Simulation summary

Task: estimate the PET-MAD-S 1.6 (machine-learned potential) result for CdSiN2 (space group R3m, #160) (under biaxial strain of -0.5% in the (0001) plane) (remark: without LO-TO splitting).
Answer: highest optical phonon frequency at Γ 1078 cm⁻¹

Q: What does DFT (PBE) give for PdNiSi2 (space group Pmn21) (remark: without LO-TO splitting)?
A: The highest optical phonon frequency at Γ is 417 cm⁻¹.

Q: What does rigid-ion Morse (force field) give for rutile SnO2 (space group P42/mnm) (remark: without LO-TO splitting)?
A: The highest optical phonon frequency at Γ is 857 cm⁻¹.
As measured, SnO2 (P42/mnm) has a highest zone-centre phonon of 773 cm⁻¹ (rutile (cassiterite), Raman).

Task: estimate the RPBE result for gallium (space group Cmce, #64) ((001)-plane biaxial strain: -3.6%, cell clamped out of plane) (remark: without LO-TO splitting).
Answer: highest optical phonon frequency at Γ 230 cm⁻¹
When unstrained Ga (Cmce) is measured, the highest zone-centre phonon is 246 cm⁻¹ (Raman scattering).

Q: What does DFT (r2SCAN) give for Rh3Si2 (space group P-3m1, #164) (remark: without LO-TO splitting)?
A: The highest optical phonon frequency at Γ is 365 cm⁻¹.

Q: What does rigid-ion Morse (force field) give for ZrTiO4 (space group Cmmm) (+1.5% uniaxial strain along [001], other dimensions held) (remark: without LO-TO splitting)?
A: The highest optical phonon frequency at Γ is 894 cm⁻¹.
In experiments on unstrained ZrTiO4 (zirconium titanate, Zr/Ti disordered, Pbcn), the highest zone-centre phonon is 790 cm⁻¹ (powder, Raman spectroscopy).

Task: estimate the MACE-MPA-0 (machine-learned potential) result for CoMnLi2P2 (space group P-4m2, #115) (remark: without LO-TO splitting).
Answer: highest optical phonon frequency at Γ 357 cm⁻¹

Q: What does GFN1-xTB (tight binding) give for In3PAs2 (space group I-4m2, #119) (under biaxial strain of +3% in the (001) plane) (remark: without LO-TO splitting)?
A: The highest optical phonon frequency at Γ is 318 cm⁻¹.

Q: What does MACE-MPA-0 (machine-learned potential) give for BiSnSbTe4 (space group I-4m2, #119) (remark: without LO-TO splitting)?
A: The highest optical phonon frequency at Γ is 105 cm⁻¹.

Task: estimate the DFT (PBEsol) result for Zn2CaP2 (space group P-3m1, #164) (remark: without LO-TO splitting).
Answer: highest optical phonon frequency at Γ 298 cm⁻¹

Q: What does DFT (PBE) give for K2CaC2O6 (space group R-3m) (remark: without LO-TO splitting)?
A: The highest optical phonon frequency at Γ is 1385 cm⁻¹.
In experiments on it, the highest zone-centre phonon is 1401 cm⁻¹ (Raman spectroscopy).

Task: estimate the PBE+D3(BJ) result for CdCl2-type nickel chloride (at p = 4.5 GPa) (remark: without LO-TO splitting).
Answer: highest optical phonon frequency at Γ 293 cm⁻¹

Q: What does vdW-DF-cx give for ZnMgO2 (space group P4/mmm, #123) (under biaxial strain of -3% in the (001) plane) (remark: without LO-TO splitting)?
A: The highest optical phonon frequency at Γ is 474 cm⁻¹.

Task: estimate the PET-OMAD-S (machine-learned potential) result for aluminum niobate (space group P-4m2, #115) (at p = 10 GPa) (remark: without LO-TO splitting).
Answer: highest optical phonon frequency at Γ 760 cm⁻¹

Task: estimate the MACE-MPA-0 (machine-learned potential) result for InAu2 (space group P6_3/mmc, #194) (remark: without LO-TO splitting).
Answer: highest optical phonon frequency at Γ 135 cm⁻¹

Task: estimate the PET-MAD-S 1.6 (machine-learned potential) result for a sheet of HfO2 (+1.2% biaxial strain in its plane) (remark: without LO-TO splitting).
Answer: highest optical phonon frequency at Γ 554 cm⁻¹